compound  symmetry  case  method  remark  result  measured
Ti3NbC  C2/m  -  DFT-r2SCAN  -  volume 15 Å³/atom  -
orthorhombic ZnGeN2  Pna21  -  evGW0  -  calculated band gap 3.7 eV  band gap = 3.2 eV
BaEr2Te4  Pnma  -  DFT-HSE06  4f levels left out  calculated band gap 1.4 eV  -
Bi2NiO6  P42/mnm  -  r2SCANh  the magnetic order is undecided  magnetic moment 0.0 μB/atom  -
NbW  Cmmm  -  DFT-r2SCAN  -  shear modulus 77 GPa; Young's modulus 208 GPa  -
CuCdGaS3  C2221  -  DFT-r2SCAN  -  magnetic moment 0.0 μB/atom  -
Mo4Ni2N  Fd-3m  -  DFT-r2SCAN  -  formation energy -0.2 eV/atom  -
Li2Tl2GeTe4  Fmm2  -  r2SCAN+rVV10  -  shear modulus 13 GPa; Young's modulus 33 GPa  -
K2ZnGeO4  Pca21  -  DFT-HSE06  -  calculated band gap 4.8 eV  -
cubic dimagnesium germanide  -  -  r2SCAN+rVV10  -  density 3.14 g/cm³; energy above competing phases -94 meV/atom; cohesive energy 2.91 eV/atom  density = 3.08 g/cm³ (antifluorite)
Cu7Ge  P21/m  -  DFT-r2SCAN  -  bulk modulus 154 GPa  -
Rb2SnO2  P212121  -  DFT-r2SCAN  -  volume 24 Å³/atom  volume = 24.10 Å³/atom (diffraction)
ordered Mg0.5Zn0.5Se  P-4m2  -  r2SCAN+rVV10  -  formation energy -1.1 eV/atom  -
calcium yttrium aluminate  I4mm  -  r2SCAN+rVV10  or more  hole mass in the heaviest direction 50 mₑ  -
sodalite-type Sr4Al6O12Se  -  (310) surface  DFT-r2SCAN  may be polar  surface energy 1.4 J/m2  -
Y3Co3Cu  Cmcm  -  DFT-r2SCAN  -  volume 19 Å³/atom  -
Sb2SiTe4  R-3m  Au_{i}  the study of a defect (r2SCAN+rVV10, against HSE06's band edges)  -  defect's formation energy in mid-gap, under the growth that favours it 1.31 eV; interstitial's formation energy in mid-gap, from its element 1.14 eV  -
LiSn32Te32  P-43m  spin-restricted  r2SCAN+rVV10  -  density 6.39 g/cm³; cohesive energy 3.25 eV/atom; states at Fermi level 0.195 per eV per atom  -
ordered Hf0.875Zr0.125O2  P1  -  DFT-HSE06  -  calculated band gap with spin-orbit coupling 5.88 eV  -
TlMo3S3  P63/m  neutral V_{S}  DFT-r2SCAN  -  change of the net moment by a vacancy 0.00 μB  -
Ba6Ru3O14  P3  (0001) surface  DFT-r2SCAN  -  surface energy 0.4 J/m2  -
Mg3PtAl3Ge2  P-62m  -  DFT-r2SCAN  -  energy of the cheapest swap of two unlike atoms 1.01 eV  -
Co12Ga3Ge  R-3m  -  DFT-r2SCAN  -  formation energy -0.1 eV/atom  -
Zr8Si7O28(AsO4)  I-4  -  PBE0  -  formation energy -3.1 eV/atom  -